Formula; Symmetry; Case; Functional; Remark; Result; experimental value
wurtzite SiC; -; +2.25% shear, axes [0001] and [11-20]; GFN1-xTB (tight binding); -; "hole mass (harmonic mean over directions) 1.046 m_e; energy relative to the unstrained cell 1.918 meV/atom; shear stress 2.413 GPa"; unstrained SiC (6H, P63mc): hole mass 1 m_e (single overall value)
B1 NaBr; -; -; PBEsol+D3; -; hole mass (harmonic mean over directions) 0.928 m_e; -
beta-cristobalite SiO2; I-42d; at p = 2 GPa; DFT-LDA; -; hole mass (harmonic mean over directions) 7.161 m_e; -
B6O; R-3m; under biaxial strain of -2% in the (0001) plane; LAK; doubtful; hole mass (harmonic mean over directions) 0.544 m_e; -
2H-ZnS; -; under biaxial strain of -2% in the (11-20) plane; DFT (PBEsol); -; "hole mass (harmonic mean over directions) 0.439 m_e; shear modulus (Hill average) 33.09 GPa; Young's modulus (Hill average) 88.08 GPa; energy relative to the unstrained cell 7.555 meV/atom; mean in-plane stress, positive in tension -2.721 GPa"; unstrained ZnS (P63mc): hole mass 1.4 m_e (along c, top), shear modulus 33.3 GPa (single crystal), Young's modulus 87.3 GPa (single crystal)
AlBPSb; P3m1; at p = 9 GPa; PBEsol+D3(BJ); -; hole mass (harmonic mean over directions) 0.305 m_e; -
normal spinel Al2MgO4; -; under biaxial strain of -3% in the (001) plane; DFT (PBEsol); doubtful; hole mass (harmonic mean over directions) 1.967 m_e; -
cubic Rb2Se; -; -; GLLB-SC; doubtful; hole mass (harmonic mean over directions) 3.266 m_e; -
ZrLi2N2; P-3m1; under biaxial strain of +1.6% in the (0001) plane; DFT (PBEsol); -; "hole mass (harmonic mean over directions) 0.486 m_e; shear modulus (Hill average) 114.0 GPa; Young's modulus (Hill average) 264.5 GPa; elastic constant C11 335.2 GPa; elastic constant C12 52.94 GPa"; -
AuCs; Pm-3m; uniaxial [001] strain of -1.2%; r2SCAN meta-GGA; -; hole mass (harmonic mean over directions) 0.180 m_e; -
zinc-blende InP; F-43m; +1.5% uniaxial strain along [001]; DFT (PBEsol); -; "hole mass (harmonic mean over directions) 0.104 m_e; shear modulus (Hill average) 32.22 GPa; Young's modulus (Hill average) 83.08 GPa; energy relative to the unstrained cell 0.977 meV/atom; uniaxial stress, positive in tension 0.858 GPa"; "unstrained InP (F-43m): hole mass 0.4 m_e (averaged); unstrained InP (zincblende, F-43m): shear modulus 36.5 GPa (isotropic polycrystal average), Young's modulus 93.8 GPa (isotropic polycrystal average)"
beta-Li3Sb; -; +1.8% shear, axes [001] and [110]; LDA (VWN); -; hole mass (harmonic mean over directions) 0.274 m_e; -
fluorite-type BaF2; -; -; MS2; doubtful; hole mass (harmonic mean over directions) 3.794 m_e; -
SiGe; P-6m2; -; DFT-LDA; -; hole mass (harmonic mean over directions) 0.187 m_e; -
GaInN2; P3m1; under biaxial strain of +1.2% in the (0001) plane; DFT (PBE); -; hole mass (harmonic mean over directions) 0.154 m_e; -
B1 BaO; -; -; DFT-LDA; -; hole mass (harmonic mean over directions) 0.931 m_e; -
rocksalt LiCl; -; -; DFT (PBE); doubtful; hole mass (harmonic mean over directions) 1.168 m_e; -
cubic BAs; F-43m; under biaxial strain of +1% in the (001) plane; GLLB-SC; -; hole mass (harmonic mean over directions) 0.224 m_e; -
zinc-blende BP; F-43m; +0.8% uniaxial strain along [001]; DFT-LDA; -; "hole mass (harmonic mean over directions) 0.285 m_e; energy relative to the unstrained cell 0.688 meV/atom; uniaxial stress, positive in tension 2.615 GPa"; -
AlB2N3; I-4m2; -1% biaxial strain in the (100) plane; PBEsol+D3(BJ); doubtful; hole mass (harmonic mean over directions) 0.809 m_e; -
GaB2P3; P3m1; -; r2SCAN meta-GGA; -; hole mass (harmonic mean over directions) 0.281 m_e; -
delafossite CuLaO2; R-3m; -; DFT (PBEsol); doubtful; hole mass (harmonic mean over directions) 1.941 m_e; -
ZnSr2N2; I4/mmm; lattice parameters set to Ca2ZnN2 values; DFT (PBE); -; hole mass (harmonic mean over directions) 0.624 m_e; -
Zn2MgS3; I-4m2; lattice parameters set to CdZn2S3 values; GLLB-SC; -; hole mass (harmonic mean over directions) 0.543 m_e; -
hexagonal Li3P; P63/mmc; +1.5% biaxial strain in the (11-20) plane, other dimensions held; WC; -; hole mass (harmonic mean over directions) 0.600 m_e; -
zincblende GaP; -; under biaxial strain of -2.25% in the (001) plane; DFT (PBEsol); -; "hole mass (harmonic mean over directions) 0.212 m_e; energy relative to the unstrained cell 9.774 meV/atom; mean in-plane stress, positive in tension -3.447 GPa"; unstrained GaP (cubic, F-43m): hole mass 0.6 m_e
PtHfSi; F-43m; under biaxial strain of +2.4% in the (001) plane; GLLB-SC; -; hole mass (harmonic mean over directions) 0.384 m_e; -
SnRbAs; P63mc; -; DFT (PBEsol); -; "hole mass (harmonic mean over directions) 0.265 m_e; shear modulus (Hill average) 16.57 GPa; Young's modulus (Hill average) 41.36 GPa; elastic constant C11 52.62 GPa; elastic constant C12 18.34 GPa"; -
B3NP2; Imm2; -; DFT (PBE); -; hole mass (harmonic mean over directions) 0.294 m_e; -
GaB2N2P; P3m1; -; r2SCAN meta-GGA; -; hole mass (harmonic mean over directions) 0.357 m_e; -
B3 BeSe; -; -; DFT (PBEsol); -; "hole mass (harmonic mean over directions) 0.351 m_e; shear modulus (Hill average) 53.66 GPa; Young's modulus (Hill average) 131.5 GPa; elastic constant C11 131.1 GPa; elastic constant C12 53.92 GPa"; -
NaAgBr2; P4/mmm; -; DFT (PBEsol); -; "hole mass (harmonic mean over directions) 0.568 m_e; shear modulus (Hill average) 12.12 GPa; Young's modulus (Hill average) 32.67 GPa; highest zone-centre vibration of the computed cell 176.2 cm⁻¹; energy of mixing from AgBr and NaBr in the Fm-3m structure 6.789 meV/atom; Poisson's ratio (Hill average) 0.348"; -